Calculated properties

We ran PBE+U on LiPVO4 (space group No. 63) and found that its volume is 10.5 Å³/atom.
We ran AM05 on Fe2Co3Pt3 (space group No. 115) (ε_biax = -1.6% in the (001) plane) and found that its volume is 12.3 Å³/atom.
We ran GFN1-xTB (tight binding) on ordered Sn0.125Ge0.875 (space group No. 38) ([100] axis strained uniaxially by -1%) and found that its volume is 25.1 Å³/atom.
Experimentally, unstrained Ag2Se (P212121) has a volume of 19.86 Å³/atom (290 K, diffraction). We ran GGA-PBEsol on orthorhombic Ag2Se (ε_biax = +1.5% in the (001) plane) and found that its volume is 19.2 Å³/atom.
We ran MACE-MPA-0+D3(BJ) (machine-learned potential) on ordered Cd0.25Zn0.75S (space group No. 215) and found that its volume is 20.8 Å³/atom.
Measurements on TlI (Pm-3m) find a volume of 36.99 Å³/atom (diffraction). We ran rev-vdW-DF2 on CsCl-type TlI and found that its volume is 37.1 Å³/atom.
When SnGe (space group I-4m2) (at 4 GPa) is calculated with r²SCAN, the volume is 21.9 Å³/atom.
When Ge7C (space group No. 31) is calculated with GFN1-xTB (tight binding), the volume is 21.3 Å³/atom.
When YPd2Si2 (space group No. 139) is calculated with LAK, the volume is 17.5 Å³/atom.
We ran GGA-PBE on B5NP4 (space group R3m) and found that its volume is 10.6 Å³/atom.
When ZrTi3V2N6 (space group No. 25) is calculated with DFT-LDA, the volume is 9.3 Å³/atom.
We ran rev-vdW-DF2 on NbMoRu6 (space group P4/mmm) (+2% biaxial strain in the (001) plane) and found that its volume is 14.6 Å³/atom.
When ordered Ga0.5Al0.5 (space group No. 166) is calculated with MACE-MPA-0 (machine-learned potential), the volume is 17.3 Å³/atom.
We ran SevenNet-l3i5 (machine-learned potential) on ordered GeS0.5Te0.5 (space group No. 123) (pressure: 3 GPa) and found that its volume is 22.8 Å³/atom.
When Pb4C3Ge (space group No. 38) ([001] axis strained uniaxially by -1%) is calculated with GGA-PBEsol, the volume is 21.5 Å³/atom.
When HfZrN2 (space group P-6m2) (+0.5% uniaxial strain along [1-100]) is calculated with LAK, the volume is 12.1 Å³/atom.